First-principles data

CdHg3Zn4Te8 (P3m1) was studied in DFT (r2SCAN), where its elastic Debye temperature equals 174.3 K.
Within hybrid DFT (HSE06), HgCdBeSe$_{3}$ (Cm, no. 8) is found to have an elastic Debye temperature of 222.6 K.
NbV5 (Cmmm) was studied in DFT (r2SCAN), where its elastic Debye temperature equals 281.4 K.
Within HISS, AlCuTa (Imma, no. 74) is found to have an elastic Debye temperature of 463.2 K.
Mo3Mg (Pm-3n) (on the lattice of Mo3Zn) was studied in HISS, where its elastic Debye temperature equals 400.4 K.
Within DFT (r2SCAN), V$_{3}$Ge (Cmcm, no. 63) is found to have an elastic Debye temperature of 470.3 K. Experiment gives V3Ge (Pm-3n) a Debye temperature of 471 K (single crystal, 295 K, from elastic constants, ultrasonic pulse).
Within DFT-PBEsol, ScC2 (C2/c) is found to have an elastic Debye temperature of 539.7 K.
Ta5Mo2 (C2/m) was studied in hybrid DFT (HSE06), where its elastic Debye temperature equals 312.9 K.
Within DFT-PBEsol, PbZr$_{4}$SiN$_{2}$ (P2/m, no. 10) is found to have an elastic Debye temperature of 349.6 K.
C$_{4}$H$_{4}$I$_{2}$HgN$_{2}$ (C2/c, no. 15) was studied in r2SCAN+D3(BJ), where its elastic Debye temperature equals 132.4 K.
Within DFT-PBEsol, In2GaP2As (Immm) is found to have an elastic Debye temperature of 287.7 K.
Within DFT-PBEsol, Al$_{2}$Mg$_{3}$S$_{6}$ (R3, no. 146) is found to have an elastic Debye temperature of 339.8 K.